Computed values

| Formula | Space group | System | Functional | Remark | Magnetization M [μB/atom] | lab value |
|---|---|---|---|---|---|---|
| tetragonal Mn3SnAs | P-4m2 | - | HISS | - | 0.00 | - |
| Co3Si | Pm-3m | +1.5% biaxial strain in the (111) plane, other dimensions held | TPSS | - | 0.79 | - |
| D019 Fe3Ga | P63/mmc | +1.6% uniaxial strain along [0001], other dimensions held | DFT-r2SCAN | - | 1.86 | - |
| Fe2RuIn3 | P4/mmm | - | AM05 | - | 0.66 | - |
| tetragonal TmBi2O4Br | P4/mmm | +1.5% biaxial strain in the (001) plane, other dimensions held | DFT-r2SCAN | - | 0.25 | - |
| cubic CrAg3S4 | P-43m | on the lattice of CrAg3Se4 | DFT-HSE06 | - | 0.25 | - |
| TaIrCoAl | R3m | - | SCAN0 | - | 0.00 | - |
| WCrSi2C4 | P3m1 | on the lattice of WMoSi2C4 | vdW-DF-cx | - | 0.24 | - |
| monoclinic MgRuGe2O6 | C2/m | on the lattice of MgRuPb2O6 | DFT (LDA) | - | 0.00 | - |
| tetragonal Ta5Fe | P4/mmm | +2.4% biaxial strain in the (100) plane | HSEsol | - | 0.07 | - |
| monoclinic SrMoF6 | C2/m | +1.5% biaxial strain in the (100) plane, other dimensions held | DFT (LDA) | - | 0.25 | - |
| antiperovskite Mn3PtN | Pm-3m | - | revTPSS | not the ground state | 1.98 | - |
| MnFe2In3 | P4/mmm | - | DFT-r2SCAN | - | 1.50 | - |
| CoW | Pm-3m | on the lattice of CoFe | DFT-PBEsol | - | 0.00 | - |
| TiAl3-type VPt3 | - | +1.5% uniaxial strain along [110], other dimensions held | DFT-PBEsol | - | 0.12 | unstrained VPt3 (I4/mmm): saturation moment per atom 0.025 μB (4.2 K, high-field magnetization to 150 kOe) |
| rhombohedral AuNiO2 | R-3m | - | DFT-r2SCAN | - | 0.25 | - |
| hexagonal VNiC | P-62m | on the lattice of TiNiC | DFT-r2SCAN | - | 0.22 | - |
| cubic BaSrCaFeO6 | F-43m | - | DFT-r2SCAN | - | 0.40 | - |
| monoclinic Y2MoWO8 | C2 | - | DFT-PBEsol | - | 0.15 | - |
| trigonal SrCrF6 | P312 | on the lattice of SrMoF6 | DFT-r2SCAN | - | 0.25 | - |
| Ni3Si | I4/mmm | on the lattice of Ni3Ge | BLYP | - | 0.00 | - |
| trigonal TiReSSe3 | P3m1 | - | LDA (VWN) | - | 0.00 | - |
| tetragonal Fe5NiGa2 | I4/mmm | - | optB86b-vdW | - | 1.48 | - |
| tetragonal ZrCo2Sn | I4/mmm | - | DFT-r2SCAN | - | 0.50 | ZrCo2Sn (Fm-3m): saturation moment per atom 0.378 μB (at 4.2 or 5 K) |
| orthorhombic CrAs2 | Pnnm | - | N12-SX | not the ground state | 0.67 | - |
| trigonal TiPtS3Se | P3m1 | - | HSE06+D3(BJ) | - | 0.05 | - |
| cubic Sc3FeO | Pm-3m | -1% biaxial strain in the (111) plane | r2SCAN+rVV10 | - | 0.23 | - |
| cubic Fe3IrN | Pm-3m | - | rev-vdW-DF2 | - | 1.52 | - |
| hexagonal MnGe | P6/mmm | - | DFT-HSE06 | - | 1.92 | MnGe (cubic B20 (FeSi type), P213): saturation moment per atom 1 μB (ceramic, high-field magnetisation) |
| tetragonal MgLaMn2Al | I-4m2 | - | optB88-vdW | - | 0.45 | - |
| hexagonal Ag2CoSn | P63/mmc | on the lattice of Mg2CoSn | mTASK | - | 0.43 | - |
| Ca3MnCuO5 | Imm2 | - | r2SCAN+rVV10 | - | 0.40 | - |